Simulation summary

K4MgZnO4 (Pban); r2SCAN meta-GGA; computed minimum direct energy gap: 3.16 eV
LiSr2CuH6 (Pm-3m); HSE06 hybrid DFT; computed minimum direct energy gap: 1.32 eV
O6Sr3Te (P2_1/c); r2SCAN meta-GGA; computed minimum direct energy gap: 4.03 eV
LaO2Tl (R3m); r2SCAN meta-GGA; computed minimum direct energy gap: 2.42 eV
Cl6Li3Tl (C2); r2SCAN+rVV10; computed minimum direct energy gap: 2.75 eV
ScBr3 (R-3); HSE06 hybrid DFT; computed minimum direct energy gap: 4.37 eV [experimental value: optical gap 3.5 eV (p to d band edge, approximate, optical absorption)]
Na2Ni3S4 (Fmmm); HSE06 hybrid DFT; computed minimum direct energy gap: 1.97 eV
PaSnN3 (R3c); HSE06 hybrid DFT; computed minimum direct energy gap: 3.29 eV
ScNbCo2Bi2 (I-42d); HSE06 hybrid DFT; computed minimum direct energy gap: 1.36 eV
ordered Ta0.5Nb0.5O2Br (P2_1/m); HSE06 hybrid DFT; computed minimum direct energy gap: 2.52 eV
Rb2Te5 (Cmcm); HSE06 hybrid DFT; computed minimum direct energy gap: 0.66 eV; computed band gap with SOC: 0.59 eV
Cl6NbRb (F-43m); HSE06 hybrid DFT; computed minimum direct energy gap: 3.22 eV
Br6InSb (C2); HSE06 hybrid DFT; computed minimum direct energy gap: 3.26 eV
ClIK (I4/mmm); HSE06 hybrid DFT; computed minimum direct energy gap: 2.71 eV
Cl3K2Tl (P4/mmm); HSE06 hybrid DFT; computed minimum direct energy gap: 4.97 eV; computed band gap with SOC: 4.06 eV
hexagonal GaP; HSE06 hybrid DFT; computed minimum direct energy gap: 2.17 eV [experimental value: GaP (wurtzite, P63mc): band gap 2.13 eV (nanostructure, 4 K)]
MgIn2Te4 (I-4); HSE06 hybrid DFT; computed minimum direct energy gap: 2.03 eV
BaO6PbZr2 (R3); HSE06 hybrid DFT; computed minimum direct energy gap: 5.06 eV
Ag2HgI4 (P-4m2); HSE06 hybrid DFT; computed minimum direct energy gap: 2.05 eV [experimental value: Ag2HgI4 (I-4): band gap 2.45 eV (nanostructure, diffuse reflectance)]
AgC2N3 (Cmcm); HSE06 hybrid DFT; computed minimum direct energy gap: 4.17 eV
LBO (B3LiO5); r2SCAN meta-GGA; computed minimum direct energy gap: 7.16 eV [experimental value: band gap 7.78 eV (298 K, direct)]
Tl2Ba2Si2O7 (R-3m); HSE06 hybrid DFT; computed minimum direct energy gap: 3.59 eV
K2NbO3(OH) (Cm); HSE06 hybrid DFT; computed minimum direct energy gap: 4.15 eV
AsSbTe3 (P-3m1); HSE06 hybrid DFT; computed minimum direct energy gap: 0.59 eV
HgNa4Sb2 (R-3m); HSE06 hybrid DFT; computed minimum direct energy gap: 1.48 eV
cotunnite-type S2Th; HSE06 hybrid DFT; computed minimum direct energy gap: 1.84 eV
Cl2Pd2S (I4_1/amd); HSE06 hybrid DFT; computed minimum direct energy gap: 2.51 eV
wurtzite InP; HSE06 hybrid DFT; computed minimum direct energy gap: 1.48 eV [experimental value: InP (P63mc): band gap 1.42 eV (nanostructure, 300 K, photoluminescence)]
H4K4PdTe (I4/mmm); HSE06 hybrid DFT; computed minimum direct energy gap: 2.61 eV
Ba2ZrS4 (Cmce); HSE06 hybrid DFT; computed minimum direct energy gap: 1.52 eV
rhombohedral N3Na; HSE06 hybrid DFT; computed minimum direct energy gap: 5.92 eV; crystallographic density Dx: 1.81 g cm⁻³; energy above the convex hull of competing phases: -4 meV/atom [experimental value: density 1.846 g/cm³ (F5_1, trigonal)]
ordered chalcopyrite P2SnZn; HSE06 hybrid DFT; computed minimum direct energy gap: 1.74 eV [experimental value: band gap 1.45 eV (chalcopyrite, 300 K, direct, undoped)]